Simulation summary

- ordered Cd0.4Hg0.4Zn0.2Te [R3m, no. 160], (11-20) facet, slab thickness = 6.9 Å: DFT (PBE) mean nearest-neighbor separation 2.770 angstrom, height difference between the highest and lowest nuclei in the film 5.125 angstrom, shortest interatomic distance 2.625 angstrom
- Ge5Si2C [P3m1, no. 156], In(Ge) (site 4 of 5), 5% In-doped: DFT-LDA DOS near EF (about ±0.4 eV) 0.115 states/eV per atom
- zinc-blende CdO: WC volume per atom 16.3 Å3/atom [experiment: CdO (Fm-3m): volume = 12.94 Å³/atom (diffraction)]
- FeNbSe4 [Cm, no. 8], two-dimensional (2D) nanosheet, layer count 2: DFT (PBEsol) (remark: doubtful) calculated energy gap 0.00 eV
- MoNiSi [F-43m, no. 216]: r2SCAN meta-GGA net spin moment 0.64 μ_B/atom
- Sc2TiSiO7 [Cm], (010) surface, 13.0 Å film: DFT (PBEsol) ionization potential (IP) 6.29 eV
- ordered In0.5Ga0.5 [Pm-3m, no. 221], v(Ga)^0, 32 atoms/cell: DFT (PBEsol) average displacement of first-nearest-neighbor atoms away from the defect site -0.115 angstrom, max. displacement of host atoms 0.115 angstrom
- zinc-blende SiC, (110) facet, H-capped slab of thickness 6.2 Å: DFT (PBEsol) ionization potential (IP) 5.15 eV
- ordered In<sub>0.25</sub>Sc<sub>0.75</sub>N [Pmm2, orthorhombic], mercury at the scandium position (site 3 of 3), biaxially strained by +2% in the (001) plane ({10-10} in parent hexagonal indices), 1 out of 12 replaced: DFT (PBEsol) (remark: doubtful: the moment doesn't fit the electron count, so bands are partly filled on this k-mesh) calculated widest gap in the density of states around EF 0.970 eV, calculated HOMO-LUMO energy gap ΔEHL 0.000 eV
- ordered PbSe0.5S0.5 [P4/mmm, no. 123]: r2SCAN meta-GGA θD from elastic constants 214.3 K
- ordered Ge1.5Sn1.5N4 [Pm, no. 6]: PBEsol+D3 effective mass of electrons 0.17 m0
- rock-salt PbS, (110) facet, slab thickness = 10.6 Å: DFT (PBE) surface energy σ 0.46 J m-2
- MoP2 [Cmc2_1, no. 36], (010) facet, slab thickness = 16.7 Å: vdW-DF2 E_vac − EF 4.87 eV
- ZnHfSb2 [R3m], (11-20) surface, 4.5 Å film: HSE06@PBE calculated minimum direct band gap 1.326 eV
- Ge2SnSiO8 [P1]: DFT (PBEsol) (remark: doubtful) hole effective mass (harmonic mean over directions) 7.180 m0
- geikielite (MgTiO3): DFT (PBE) volume per atom 10.5 Å3/atom [experiment: volume = 10.25 Å³/atom (diffraction)]
- CoAl2 [P-3m1, no. 164]: DFT (PBEsol) unit-cell parameter a 2.755 angstrom, lattice constant c 6.068 angstrom, ρ_calc 4.699 g/cc, mean nearest-neighbor separation 2.431 angstrom, shortest interatomic distance 2.431 angstrom
- AlHfN2F [P-6m2, no. 187], (11-20) facet, slab thickness = 10.0 Å: DFT (PBE) surface energy σ 1.00 J m-2
- Ca2Au2Pb [P4/mbm, no. 127], (100) facet, slab thickness = 11.9 Å: r2SCAN meta-GGA (remark: doubtful) DOS near EF (about ±0.2 eV) 0.465 states/eV per atom
- Li4Cl3Br [Cmmm], Te substituting for Br, 1 in 4: RPBE (remark: doubtful: it includes the strain energy of another functional's geometry) substitution energy 3.11 eV
- 1T-LiTiS2 [P-3m1], As substituting for S, 5.56% As: DFT (PBEsol) unit-cell parameter a 3.399 angstrom, lattice constant c 6.196 angstrom, average distance from the impurity site to the 6 nearest atoms 2.541 angstrom, atomic volume change ΔΩ/Ω0 0.929 %
- Te2Se [C2, no. 5]: r2SCAN+rVV10 volume per atom 31.4 Å3/atom
- MnFeRh2 [Fm-3m]: DFT (PBE) net spin moment 2.16 μ_B/atom
- CoNi2PdSi8 [Pmm2, no. 25]: r2SCAN meta-GGA volume per atom 13.5 Å3/atom
- AlN, film, in (11-20) orientation,, ~8 Å thick, outermost Al replaced by In: PBE0@PBE calculated energy gap 2.43 eV
- Heusler Ni2MnSn: DFT (PBEsol) E_form -0.17 eV atom⁻¹ [experiment: formation enthalpy = -118.8 kJ/mol (298 K, direct reaction calorimetry)]
- Si3GeSn2 [Imm2, no. 44]: r2SCAN+rVV10 DOS near EF (about ±0.4 eV) 0.095 states/eV per atom
- ordered MoS0.25Se0.75Te [Pm, no. 6], v(Se)^0 (site 3 of 3), 24 atoms/cell: TPSS (remark: doubtful) total spin moment per cell 0.125 μB, largest local spin magnetic moment μ_spin 0.066 μB
- IrRh2Sn [I4/mmm, no. 139], Ag(Ir), 1-in-8 replacement: DFT (PBEsol) unit-cell parameter a 3.990 angstrom, lattice constant c 7.592 angstrom, average distance from the impurity site to the 12 nearest atoms 2.827 angstrom, atomic volume change ΔΩ/Ω0 0.559 %
- ordered In0.6Ga0.2Al0.2P0.2As0.8 [Cm, no. 8]: DFT (PBEsol) mixing energy relative to Ga4AlPAs4 and In4AlPAs4 in the Imm2 structure 5.4 meV per atom
- ordered Hf0.5Zr0.5N [P-6m2, no. 187], F(N), 1-in-18 replacement: DFT-LDA substitution energy 0.67 eV
- Ge2N2O [Cmc2_1, no. 36]: DFT (PBE) calculated minimum direct band gap 2.655 eV